Calculated properties

- K3TcO2(CN)4 (P-1): r2SCAN electronic part of the relative permittivity (εel) 2.48, ε_ionic 2.70, real part of the refractive index 1.57, birefringence Δn 0.093, sub-gap reflectivity R 0.050, clamped-ion polarisability 21.1 Å³ per formula unit
- tetragonal As2 Cs2 O8 Th1 (I4₁/amd): r2SCAN (remark: has imaginary modes) electronic part of the relative permittivity (εel) 2.91, real part of the refractive index 1.71, birefringence Δn 0.019, sub-gap reflectivity R 0.068, clamped-ion polarisability 23.4 Å³ per formula unit, highest LO frequency of the IR-active modes 880 cm^-1
- orthorhombic Gd2 O12 W3 (Pbcn): r2SCAN and HSE06 electronic part of the relative permittivity (εel) 2.59, ε_ionic 3.74, real part of the refractive index 1.61, birefringence Δn 0.019, sub-gap reflectivity R 0.054, clamped-ion polarisability 30.7 Å³ per formula unit
- orthorhombic In1 Mg1 S4 Ti1 (Imma): r2SCAN+U and HSE06 electronic part of the relative permittivity (εel) 5.95, ε_ionic 6.35, real part of the refractive index 2.44, birefringence Δn 0.104, sub-gap reflectivity R 0.175, clamped-ion polarisability 22.3 Å³ per formula unit
- orthorhombic Be2 Na2 O9 Si3 (Pnma): HSE06 electronic part of the relative permittivity (εel) 2.33, real part of the refractive index 1.52, birefringence Δn 0.011, sub-gap reflectivity R 0.043, clamped-ion polarisability 13.8 Å³ per formula unit
- monoclinic Ca1 Ge1 O5 Sn1 (C2/c): r2SCAN electronic part of the relative permittivity (εel) 3.45, ε_ionic 9.80, real part of the refractive index 1.86, birefringence Δn 0.054, sub-gap reflectivity R 0.090, clamped-ion polarisability 11.0 Å³ per formula unit
- monoclinic Ag1 F5 Sn1 (C2/c): HSE06 electronic part of the relative permittivity (εel) 2.19, real part of the refractive index 1.48, birefringence Δn 0.033, sub-gap reflectivity R 0.038, clamped-ion polarisability 7.85 Å³ per formula unit
- orthorhombic Ba1 O7 Si2 Zn2 (Cmcm): HSE06 electronic part of the relative permittivity (εel) 2.76, real part of the refractive index 1.66, birefringence Δn 0.045, sub-gap reflectivity R 0.062, clamped-ion polarisability 14.9 Å³ per formula unit
- monoclinic As2 Ba1 Ge1 O8 (C2/m): HSE06 electronic part of the relative permittivity (εel) 3.00, real part of the refractive index 1.73, birefringence Δn 0.033, sub-gap reflectivity R 0.072, clamped-ion polarisability 16.0 Å³ per formula unit
- farringtonite-type Co₃(PO₄)₂: HSE06 electronic part of the relative permittivity (εel) 2.87, real part of the refractive index 1.69, birefringence Δn 0.053, sub-gap reflectivity R 0.066, clamped-ion polarisability 14.7 Å³ per formula unit
- orthorhombic C₆H₈MnO₄S₂ (P2₁2₁2): HSE06 electronic part of the relative permittivity (εel) 2.92, real part of the refractive index 1.71, birefringence Δn 0.107, sub-gap reflectivity R 0.068, clamped-ion polarisability 19.4 Å³ per formula unit
- orthorhombic La3 O8 Re1 (Cmcm): r2SCAN (remark: has imaginary modes) electronic part of the relative permittivity (εel) 5.22, real part of the refractive index 2.28, birefringence Δn 0.051, sub-gap reflectivity R 0.153, clamped-ion polarisability 23.5 Å³ per formula unit, highest LO frequency of the IR-active modes 840 cm^-1
- rhombohedral S2 Sn1 (R-3m): HSE06 electronic part of the relative permittivity (εel) 5.42, real part of the refractive index 2.33, birefringence Δn 0.689, sub-gap reflectivity R 0.159, clamped-ion polarisability 11.0 Å³ per formula unit; vs experiment: S2 Sn1 (CdI2 type, P-3m1): size of the birefringence = 0.69 (single crystal, at 690 nm); S2 Sn1 (P-3m1): electronic permittivity = 5.7 (along c), refractive index = 2.85 (in the basal plane)
- orthorhombic F1 O7 Ta3 (Cmmm): HSE06 electronic part of the relative permittivity (εel) 4.69, real part of the refractive index 2.17, birefringence Δn 0.369, sub-gap reflectivity R 0.136, clamped-ion polarisability 17.5 Å³ per formula unit
- BaSnS2 (P21/c): HSE06 electronic part of the relative permittivity (εel) 6.28, real part of the refractive index 2.51, birefringence Δn 0.112, sub-gap reflectivity R 0.184, clamped-ion polarisability 17.5 Å³ per formula unit
- triclinic Ba1 Mn1 O7 P2 (P-1): HSE06 electronic part of the relative permittivity (εel) 2.79, real part of the refractive index 1.67, birefringence Δn 0.025, sub-gap reflectivity R 0.063, clamped-ion polarisability 13.1 Å³ per formula unit
- Sr2FeO3Br (P4/nmm): HSE06 electronic part of the relative permittivity (εel) 3.98, real part of the refractive index 2.00, birefringence Δn 0.072, sub-gap reflectivity R 0.110, clamped-ion polarisability 13.9 Å³ per formula unit
- triclinic Ba1 Cu2 Ge1 S3 Se1 (P1): r2SCAN electronic part of the relative permittivity (εel) 6.17, real part of the refractive index 2.48, birefringence Δn 0.219, sub-gap reflectivity R 0.181, clamped-ion polarisability 28.8 Å³ per formula unit, highest LO frequency of the IR-active modes 393 cm^-1
- monoclinic F6 Sn1 Ti1 (C2/c): HSE06 electronic part of the relative permittivity (εel) 2.82, real part of the refractive index 1.68, birefringence Δn 0.053, sub-gap reflectivity R 0.064, clamped-ion polarisability 10.6 Å³ per formula unit
- LaTiO2N (I212121): r2SCAN (remark: has imaginary modes) electronic part of the relative permittivity (εel) 7.71, real part of the refractive index 2.78, birefringence Δn 0.449, sub-gap reflectivity R 0.221, clamped-ion polarisability 10.1 Å³ per formula unit, highest LO frequency of the IR-active modes 888 cm^-1
- orthorhombic Cs2 I4 Zn1 (Pnma): r2SCAN and r2SCAN+rVV10 electronic part of the relative permittivity (εel) 3.31, ε_ionic 4.86, real part of the refractive index 1.82, birefringence Δn 0.026, sub-gap reflectivity R 0.084, clamped-ion polarisability 32.8 Å³ per formula unit
- tetragonal Bi1 K1 Mn1 (P4/nmm): r2SCAN+rVV10 and HSE06 electronic part of the relative permittivity (εel) 8.27, ε_ionic 2.81, real part of the refractive index 2.88, birefringence Δn 0.516, sub-gap reflectivity R 0.234, clamped-ion polarisability 15.5 Å³ per formula unit
- orthorhombic F3 Nb1 O1 (Cmcm): r2SCAN and r2SCAN+rVV10 electronic part of the relative permittivity (εel) 3.42, ε_ionic 57.9, real part of the refractive index 1.85, birefringence Δn 0.356, sub-gap reflectivity R 0.089, clamped-ion polarisability 6.82 Å³ per formula unit
- rhombohedral F3 Ge1 (R-3): r2SCAN electronic part of the relative permittivity (εel) 2.62, ε_ionic 21.5, real part of the refractive index 1.62, birefringence Δn 0.028, sub-gap reflectivity R 0.056, clamped-ion polarisability 4.54 Å³ per formula unit